DFT results

ZrHfO4 (space group I-4m2) (+1.5% biaxial strain in the (001) plane) was studied in PBEsol, where its mean atomic volume equals 14.2 Å³/atom.
Zn5S4Se (space group I-4m2) was studied in PBEsol, where its mean atomic volume equals 19.8 Å³/atom.
Within PBEsol, CaMgO2 (space group R-3m) (+2% (11-20) biaxial strain) is found to have an electron effective mass of 0.36 m0.
Within MACE-MPA-0 (machine-learned potential), W3Co3Ge2Si (space group P-6) is found to have an incompressibility of 230 GPa.
Within PBEsol, VPtTe4 (space group P2/m) is found to have a total magnetic moment per atom of 0.26 μB per atom.
Ga2PAs (space group P3m1) was studied in LDA, where its unit cell dimension a equals 3.876 Å, its c-axis lattice parameter equals 19.20 Å, its theoretical density equals 4.892 g/cm^3, its average nearest-neighbor distance equals 2.370 Å, its shortest Ga–X distance (X in the first shell) equals 2.344 Å and its maximum first-shell Ga–neighbour separation r_max equals 2.435 Å.
Within PBEsol, geikielite (TiMgO3) (space group R-3) is found to have a unit cell dimension a of 5.050 Å, a c-axis lattice parameter of 13.85 Å, a theoretical density of 3.913 g/cm^3, an average nearest-neighbor distance of 1.901 Å, a shortest Mg–X distance (X in the first shell) of 2.046 Å and a maximum first-shell Mg–neighbour separation r_max of 2.151 Å. Experiment gives it a = 5.07, c = 13.95 Å (geikielite) and a density of 3.91 g/cm³ (298 K).
Within PBEsol, L12-ordered PtFe3 (+2.4% (001) biaxial strain) is found to have a mean atomic volume of 12.6 Å³/atom. Measurements on unstrained PtFe3 (Pm-3m) find a volume of 14.49 Å³/atom (diffraction).
Within PBE, NbTa3Hf2C6 (space group Cm) is found to have a calculated energy gap of 0.00 eV.
cubic perovskite BaRuO3 (space group Pm-3m) was studied in r²SCAN, where its E_form equals -2.02 eV atom⁻¹.
Within revPBE, AlAgLi2N2 (space group Pmn2_1) is found to have a calculated direct gap Eg,dir of 0.342 eV.
ZrO2 (space group P4_2/nmc) (+2% (001) biaxial strain) was studied in GW (G0W0@PBE), where its calculated energy gap equals 5.03 eV. Experimentally, unstrained ZrO2 (tetragonal, P42/nmc) has a band gap of 5.8 eV.